Computed values

Task: estimate the DFT-r2SCAN result for BrTeTi [Pm, No. 6].
Answer: volume 28.6 Å³ per atom

Task: estimate the r2SCAN+rVV10 result for rock salt PoSr.
Answer: energy of formation -1.76 eV per atom

Task: estimate the DFT-HSE06 result for BaC4CuRb [I4mm, No. 107].
Answer: energy of formation 0.23 eV per atom

In the lab, BaF4Mn (Cmc21) shows an ordered moment of 4.8 μB (for Mn, neutron diffraction).
Q: What does r2SCAN+rVV10 give for BaF4Mn [Cmc21, No. 36]?
A: The largest atomic moment is 4.15 μB, the magnetisation is 0.00 T and the lead of parallel spins over the best other order is -26.2 meV per magnetic atom.

Q: What does r2SCAN+D3 give for Cd2(OH)4·3H2O [C2, No. 5]?
A: The energy of formation is -1.11 eV per atom.

Task: estimate the DFT-r2SCAN result for CeGdPt [Pnma, No. 62].
Answer: largest atomic moment 7.15 μB, magnetisation 0.00 T, size of the spin polarisation at Fermi level 0.0 % and lead of parallel spins over the best other order -3 meV per magnetic atom

Task: estimate the r2SCAN+U result for F8LiSrW [I-4, No. 82].
Answer: density 4.93 g/cm³

Q: What does DFT-PBEsol give for C2LiNbSc2 [P63/mmc, No. 194] (compare: elements)?
A: The volume in PBEsol is 15.79 Å³ per atom and the formation energy in PBEsol is -0.514 eV per atom.

Q: What does PBEsol+DMFT at 600 K, paramagnetic give for BeCl4Mn [I-4, No. 82] (double counting: following, kelvin: 600)?
A: The paramagnet's largest lasting local moment along one axis by DMFT is 4.9 μB and the largest instantaneous local moment along one axis by DMFT is 4.88 μB.

Task: estimate the GW (G₀W₀@HSE06) result for F3O3TeTl [R3, No. 146] (start: HSE06).
Answer: theoretical band gap 3.43 eV

Q: What does DFT-r2SCAN give for InLiO2 [P41212, No. 92]?
A: The net moment is 0.00 μB per atom.

Q: What does DFT-r2SCAN give for CdCrO3(SO4) [P21]?
A: The density is 3.26 g/cm³ and the cohesive energy is 4.30 eV/atom.

Task: estimate the r2SCAN+rVV10 result for Ac4Te5S [P21/m].
Answer: energy of formation -2.02 eV per atom

Task: estimate the DFT-PBE result for MnO4V [P21/m, No. 11].
Answer: net moment 0.00 μB per atom

Task: estimate the DFT-r2SCAN result for merwinite (Ca3MgO8Si2).
Answer: net moment 0.00 μB per atom

Q: What does r2SCAN+U give for PbMnCl6 [R-3]?
A: The net moment is 0.00 μB per atom.

Task: estimate the DFT-r2SCAN result for K3O4Sb [Pmn21, No. 31].
Answer: volume 21.9 Å³ per atom

Task: estimate the DFT-PBE result for ordered Bi2Te1.25S1.75 [R3m, No. 160].
Answer: volume 31.9 Å³ per atom

Q: What does DFT-r2SCAN give for Cr5Rb6S8 [I4mm, No. 107]?
A: The energy of formation is -1.07 eV per atom.

Q: What does DFT-r2SCAN give for half-Heusler BiMgNi?
A: The density is 8.14 g/cm³, the energy above competing phases is -22 meV/atom, the cohesive energy is 3.09 eV/atom and the states at Fermi level is 0.48 per eV per atom.

As measured, Mn2TeO6 (trirutile, P42/mnm) has a density of 5.72 g/cm³ (powder, X-ray density).
Q: What does r2SCAN+U give for Mn2TeO6 [P-31m]?
A: The density is 5.90 g/cm³, the energy above competing phases is 128 meV/atom and the states at Fermi level is 0.39 per eV per atom.

Q: What does DFT-r2SCAN give for CuMoO6Ta [R3, No. 146]?
A: The density is 6.78 g/cm³, the energy above competing phases is 77 meV/atom and the cohesive energy is 5.98 eV/atom.

Experiment gives CeAl (CeAl type, Cmcm) a density of 5.43 g/cm³ (from lattice constants).
Task: estimate the DFT-r2SCAN result for CeAl [Pm-3m].
Answer: density 5.38 g/cm³ and states at Fermi level 0.20 per eV per atom

Task: estimate the DFT-PBE result for Mg3Y [Pm-3m, No. 221].
Answer: net moment 0.00 μB per atom

In experiments on ZrO2 (monoclinic, P21/c), the smallest direct gap is 5.3 eV (electron energy loss spectroscopy).
Q: What does G₀W₀@r2SCAN give for cotunnite-type ZrO2 [Pnma] (start: r²SCAN)?
A: The least direct gap by G0W0 from r2SCAN is 4.65 eV and the excess of the least direct gap over the band gap by G0W0 from r2SCAN is 0.00 eV.

Task: estimate the DFT-r2SCAN result for the (0001) face of δ-Al3Pd2.
Answer: work function 4.38 eV

Q: What does DFT-r2SCAN give for Ir2Mo [Immm, No. 71]?
A: The volume is 14.6 Å³ per atom.

Q: What does r2SCAN+rVV10 give for O6OsRbTa [Imma, No. 74]?
A: The density is 6.78 g/cm³, the energy above competing phases is 23 meV/atom, the cohesive energy is 5.98 eV/atom and the states at Fermi level is 0.45 per eV per atom.

Q: What does r2SCAN+rVV10 give for RuSbU [P-62m, No. 189]?
A: The net moment is 0.74 μB per atom.

Q: What does r2SCAN+rVV10 give for Ag2Li7P6Y3 [P31m, No. 157]?
A: The net moment is 0.00 μB per atom.

Q: What does r2SCAN+U give for O3-NaCoO2 [R-3m]?
A: The energy of formation is -1.53 eV per atom.

Measurements on Au2Ti (I4/mmm) find a volume of 16.74 Å³/atom (diffraction).
Task: estimate the DFT-r2SCAN result for Au2Ti [I4/mmm, No. 139].
Answer: volume 16.9 Å³ per atom